DFT results

NbMo₂ReS₈ (Pm, no. 6) by PBE+D3(BJ) -> volume 17.4 Å³/atom
marcasite-type copper diselenide by GGA-PBEsol -> volume 18.9 Å³/atom; vs experimental value: volume = 19.43 Å³/atom (diffraction)
PdNiSi$_{2}$ (#31) by r2SCAN+rVV10 -> volume 13.3 Å³/atom
Ti2GaAl (Pmmm) by PET-OMat-S (machine-learned potential) -> volume 16.0 Å³/atom
Hf$_{2}$WTiC$_{4}$ (#12) by GGA-PBE -> volume 11.3 Å³/atom
YCo$_{2}$Ge$_{2}$ (#139) by GGA-PBEsol -> volume 15.2 Å³/atom
ZB gallium arsenide by PET-OMat-S+D3(BJ) (machine-learned potential) -> volume 23.0 Å³/atom; vs experimental value: volume = 22.59 Å³/atom (diffraction)
3R-MoS2 (R3m) by rev-vdW-DF2 -> volume 17.8 Å³/atom; vs experimental value: volume = 17.73 Å³/atom (diffraction)
BaCaTiNbO$_{6}$ (#47) by GGA-PBE -> volume 13.0 Å³/atom
PdNiGe$_{2}$ (#31) by GGA-PBEsol -> volume 14.6 Å³/atom
IrPt3 (Pm-3m) by GGA-PBE -> volume 15.3 Å³/atom
Ti$_{2}$Sn (#194) by GGA-PBEsol -> volume 17.6 Å³/atom; vs experimental value: volume = 17.81 Å³/atom (diffraction)
Cd$_{3}$SeTe$_{2}$ (#119) by bond-order (force field) -> volume 31.7 Å³/atom
Hg$_{6}$MgZnS$_{6}$Se$_{2}$ (#8) by LDA -> volume 24.5 Å³/atom
NbWTi₂O₈ (Cm, no. 8) by r²SCAN -> volume 12.4 Å³/atom
rubidium hexafluoroarsenate (#148) by PET-MAD-S 1.6+D3(BJ) (machine-learned potential) -> volume 14.6 Å³/atom